First-principles data

## CsBrF6 (space group R-3), (11-20) surface, 11.9 Å film
HSE06@PBE results
valence band maximum below the vacuum level: 9.12 eV

## (100)-oriented AlGa₂As₃ surface (space group Imm2, No. 44), d_slab = 6.0 Å
HSE06@PBE results
valence band maximum below the vacuum level: 5.49 eV

## (101̄0)-oriented SnC surface (space group P6₃mc, No. 186), 12.3 Å layer with hydrogen surface passivation
PBE results
valence band maximum below the vacuum level: 4.47 eV

## (010)-oriented Ga₄InP₅ surface (space group Cm, No. 8), d_slab = 5.8 Å
optB88-vdW results
valence band maximum below the vacuum level: 5.59 eV

## In2AlSb3 (space group P3m1), (11-20) surface, 6.8 Å film
PBE results
valence band maximum below the vacuum level: 4.55 eV

## (110)-oriented Li₂O surface (space group Fm3̄m, No. 225), d_slab = 8.2 Å
PBE+D3(BJ) results
valence band maximum below the vacuum level: 4.80 eV

## (100)-oriented Ti₂CaSrO₆ surface (space group I4̄2m, No. 121), d_slab = 8.1 Å
PBE results
valence band maximum below the vacuum level: 6.26 eV

## (101̄1)-oriented Cd₂BaP₂ surface (space group P3̄m1, No. 164), d_slab = 6.9 Å
PBE+D4 results
valence band maximum below the vacuum level: 3.53 eV

## In₂TeSe, nanosheet
HSE06@PBE results
remark: doubtful
valence band maximum below the vacuum level: 5.96 eV

## LaH3 (space group Fm-3m), (110) surface, 11.8 Å film
PBE results
valence band maximum below the vacuum level: 2.70 eV

## (010)-oriented Nb₂O₅ surface (space group Pmmn, No. 59), d_slab = 12.9 Å
r2SCAN+D3(BJ) results
valence band maximum below the vacuum level: 6.08 eV
measured: Nb2O5 (phase not stated): ionisation energy = 7.79 eV

## GeSb₂SeTe₃, neutral vacant tellurium site (next to 3 Ge and 3 Sb) in a sheet, 28 atoms/cell
WC results
remark: doubtful
valence band maximum below the vacuum level: 5.01 eV

## Sb2Se3 (space group Pnma), sheet, 1 layer
HSE06@PBE results
valence band maximum below the vacuum level: 5.45 eV
measured: Sb2Se3 (orthorhombic, Pbnm setting, Pnma): ionisation energy = 5.13 eV ((100) face, XPS valence band edge and secondary electron cut-off)

## (010)-oriented AlGa₂N₃ surface (space group Immm, No. 71), d_slab = 8.3 Å
LAK results
valence band maximum below the vacuum level: 4.67 eV

## (112̄0)-oriented 2H-GaP surface, d_slab = 11.6 Å
PBE results
valence band maximum below the vacuum level: 5.41 eV
measured: GaP (F-43m): ionisation energy = 6.01 eV

## (010)-oriented GeSn₂N₄ surface (space group P2₁/m, No. 11), d_slab = 6.6 Å
r2SCAN+D3(BJ) results
valence band maximum below the vacuum level: 6.07 eV

## (010)-oriented Zn₃MgO₄ surface (space group Cm, No. 8), d_slab = 4.9 Å
RPBE results
valence band maximum below the vacuum level: 5.31 eV

## (001)-oriented InSc₂N₃ surface (space group Immm, No. 71), d_slab = 14.5 Å
LDA results
valence band maximum below the vacuum level: 3.71 eV

## (001)-oriented MgO surface, d_slab = 12.6 Å
PBEsol results
valence band maximum below the vacuum level: 5.26 eV
measured: MgO (Fm-3m): ionisation energy = 6.7 eV (MIES)

## (112̄0)-oriented Cd₂PCl surface (space group R3m, No. 160), d_slab = 4.3 Å
revPBE+D3 results
valence band maximum below the vacuum level: 5.42 eV

## (001)-oriented orthorhombic BaCl₂ surface, d_slab = 4.7 Å
LAK results
valence band maximum below the vacuum level: 8.24 eV

## β-GaSe, nanosheet, 1-layer-thick film
LAK results
valence band maximum below the vacuum level: 6.19 eV
measured: GaSe (P-6m2): ionisation energy = 5.4 eV (ultraviolet photoemission in ultrahigh vacuum)

## (010)-oriented monoclinic SnCu₂S₃ surface, d_slab = 11.4 Å
PBE+D3 results
valence band maximum below the vacuum level: 4.91 eV
measured: SnCu2S3 (Cc): ionisation energy = 5.18 eV (powder, photoemission yield spectroscopy)

## NbIr₂BiS₈ (space group Pmn2₁, No. 31), nanosheet, 1-layer-thick film
r2SCAN+D3(BJ) results
remark: doubtful
valence band maximum below the vacuum level: 6.05 eV

## BaMgC2O6 (space group R-3m), (11-20) surface, 5.0 Å film
r²SCAN results
valence band maximum below the vacuum level: 6.80 eV

## 3R-WS₂ (space group R3m, No. 160), nanosheet, 1-layer-thick film
PBE+D3(BJ) results
valence band maximum below the vacuum level: 5.69 eV
measured: WS2 (R3m): ionisation energy = 5.74 eV (film, 1 layer)

## (110)-oriented rutile TiO₂ surface, d_slab = 13.0 Å
HSE06 results
valence band maximum below the vacuum level: 8.42 eV
measured: ionisation energy = 8 eV ((110) face)

## (0001)-oriented CO₂ surface (space group P3₁21, No. 152), d_slab = 6.1 Å
PBEsol results
valence band maximum below the vacuum level: 9.18 eV

## InScTe3 (space group Cm), sheet, 1 layer
LDA results
remark: doubtful
valence band maximum below the vacuum level: 5.07 eV

## BiSnSbTe₄ (space group R3m, No. 160), nanosheet, 1-layer-thick film
rev-vdW-DF2 results
valence band maximum below the vacuum level: 5.18 eV

## anti-CdCl2-type Cs2O (space group R-3m), (11-20) surface, 4.1 Å film
r2SCAN+D4 results
valence band maximum below the vacuum level: 1.95 eV

## (001)-oriented rock-salt PbSe surface, d_slab = 9.3 Å
revPBE results
valence band maximum below the vacuum level: 4.34 eV